Within HSEsol, BiAsTeSe$_2$ (R3m) is found to have a calculated energy band gap of 0.78 eV.

Pb$_2$TeS (R$\bar{3}$m) was studied in r2SCAN, where its net spin moment equals 0.00 μB per atom.

Within r2SCAN, BaBi2O4 (C2/m) is found to have a net spin moment of 0.00 μB per atom.

westerveldite (FeAs) was studied in r2SCAN, where its highest magnetic moment on any atom equals 2.02 Bohr magnetons, its saturation magnetisation μ_0M_s equals 0.00 T, its abs((N_↑ − N_↓)/(N_↑ + N_↓)) at E$_F$ equals 0.00 % and its energy gain of the FM state over the most stable alternative spin configuration equals -148 meV per magnetic atom. Measurements on FeAs (Pnma) find an ordered moment of 0.5 μB (MnP type, for Fe, double helix magnetic order).

Within HSE06, Cs$_2$Al$_2$O(PO$_4$)$_2$ (P$\bar{1}$) is found to have a calculated E$_g$^dir of 6.81 eV, a ρ of 3.38 g/cm3 and an energy above the convex hull of competing phases of -52 meV per atom. As measured, Cs2Al2O(PO4)2 (triclinic) has a density of 3.502 g/cm³ (single crystal, calculated from X-ray cell).

antiperovskite Sr$_3$SbN was studied in AFQMC on the volume (with the RPA's size correction), where its auxiliary-field QMC bulk modulus B equals 51.6 GPa, its volume from auxiliary-field quantum Monte Carlo equals 27.63 Å3/atom and its volume correction ΔV/V from AFQMC equals -0.9 %.

hexagonal perovskite Ba$_5$Ta$_4$O$_{15}$ was studied in DD-r²SCANH with spin-orbit coupling, where its calculated energy band gap equals 5.37 eV. Experimentally, it has a band gap of 4.5 eV (powder, diffuse reflectance).

The (110) surface of Ba3Gd2O7 (I4/mmm) was studied in r2SCAN, where its electron work function equals 4.20 eV.